In experiments on Ca2Sb2O7 (Imma), a = 7.304, b = 10.225, c = 7.461 Å (298 K, powder X-ray diffraction, on the paper's own axes).
Q: What does HSE06 give for weberite Ca2Sb2O7?
A: The density is 5.160 g/cm³, the mean distance to the nearest neighbour is 2.031 Å, the lattice constant a is 7.313 Å, the lattice constant b is 10.23 Å, the lattice constant c is 7.491 Å and the mean distance from Sb to its 6 nearest neighbours is 1.975 Å.

Q: What does r²SCAN give for V6Pd3NiAg2 (space group C2/m)?
A: The density is 8.940 g/cm³, the mean distance to the nearest neighbour is 2.548 Å, the lattice constant a is 9.565 Å, the lattice constant b is 5.285 Å, the lattice constant c is 6.617 Å and the β of the conventional cell is 93.00 °.

Q: What does r²SCAN give for Ti3Rh3Pt3CuPd2 (space group P-1)?
A: The density is 12.70 g/cm³, the mean distance to the nearest neighbour is 2.660 Å, the lattice constant a is 5.385 Å, the lattice constant b is 5.453 Å, the lattice constant c is 6.674 Å and the mean distance from Pd to its 12 nearest neighbours is 2.735 Å.

Q: What does r²SCAN give for TiFeAs (space group P-62m)?
A: The density is 7.422 g/cm³, the mean distance to the nearest neighbour is 2.440 Å, the lattice constant a is 6.121 Å, the lattice constant c is 3.695 Å and the mean distance from As to its 9 nearest neighbours is 2.496 Å.

Q: What does PBEsol give for Zn2InAsN4 (space group Pmn2_1)?
A: The density is 6.333 g/cm³, the mean distance to the nearest neighbour is 1.910 Å, the lattice constant a is 6.560 Å, the lattice constant b is 5.637 Å, the lattice constant c is 5.339 Å and the mean distance from As to its 4 nearest neighbours is 1.821 Å.

Task: estimate the HSE06+D3 result for Al2SnI4Br2 (space group P1).
Answer: density 3.791 g/cm³, mean distance to the nearest neighbour 2.539 Å, lattice constant a 7.211 Å, lattice constant b 7.222 Å, lattice constant c 8.909 Å and mean distance from I to its nearest neighbour 2.620 Å

Task: estimate the r²SCAN result for Sc2CuAgO4 (space group C2/m).
Answer: density 5.064 g/cm³, mean distance to the nearest neighbour 1.984 Å, lattice constant a 24.39 Å, lattice constant b 3.223 Å, lattice constant c 5.568 Å and β of the conventional cell 102.8 °

Q: What does r²SCAN give for La2Pd4ZnHg3 (space group C222)?
A: The density is 10.50 g/cm³, the mean distance to the nearest neighbour is 2.762 Å, the lattice constant a is 5.917 Å, the lattice constant b is 12.36 Å, the lattice constant c is 5.927 Å and the mean distance from Zn to its 8 nearest neighbours is 2.781 Å.

Task: estimate the r²SCAN result for BaPb3V2O8 (space group Amm2).
Answer: density 8.273 g/cm³, mean distance to the nearest neighbour 2.099 Å, lattice constant a 5.511 Å, lattice constant b 5.487 Å, lattice constant c 13.13 Å and mean distance from Ba to its 9 nearest neighbours 2.778 Å

Q: What does r²SCAN give for Zr3Ti2C4N (space group Imm2)?
A: The density is 6.052 g/cm³, the mean distance to the nearest neighbour is 2.250 Å, the lattice constant a is 3.231 Å, the lattice constant b is 4.543 Å, the lattice constant c is 16.13 Å and the mean distance from Ti to its 6 nearest neighbours is 2.265 Å.

Q: What does r²SCAN give for Ir2AlInO8 (space group P-1)?
A: The density is 8.353 g/cm³, the mean distance to the nearest neighbour is 1.922 Å, the lattice constant a is 4.598 Å, the lattice constant b is 5.478 Å, the lattice constant c is 5.525 Å and the mean distance from In to its 6 nearest neighbours is 2.129 Å.

Task: estimate the HSE06 result for BaCaCdPBi (space group Cmc2_1).
Answer: density 5.710 g/cm³, mean distance to the nearest neighbour 2.960 Å, lattice constant a 4.545 Å, lattice constant b 18.71 Å, lattice constant c 7.248 Å and mean distance from P to its 8 nearest neighbours 3.080 Å

Task: estimate the r²SCAN result for Nb4Cr3 (space group P6/mmm).
Answer: density 8.119 g/cm³, mean distance to the nearest neighbour 2.589 Å, lattice constant a 4.890 Å, lattice constant c 5.211 Å and mean distance from Nb to its 14 nearest neighbours 2.938 Å

Q: What does r²SCAN give for Hf5Se8 (space group C2/m)?
A: The density is 8.319 g/cm³, the mean distance to the nearest neighbour is 2.658 Å, the lattice constant a is 12.54 Å, the lattice constant b is 7.492 Å, the lattice constant c is 8.971 Å and the β of the conventional cell is 133.8 °.

Task: estimate the PBEsol result for ordered Hg0.25Mg0.75Te (space group Pmm2).
Answer: density 4.842 g/cm³, mean distance to the nearest neighbour 2.789 Å, lattice constant a 4.579 Å, lattice constant b 9.124 Å, lattice constant c 6.434 Å and mean distance from Mg to its 4 nearest neighbours 2.786 Å

Q: What does r²SCAN give for Hf5ZrSi3 (space group Amm2)?
A: The density is 10.36 g/cm³, the mean distance to the nearest neighbour is 2.744 Å, the lattice constant a is 3.732 Å, the lattice constant b is 12.61 Å, the lattice constant c is 7.270 Å and the mean distance from Hf to its 11 nearest neighbours is 3.011 Å.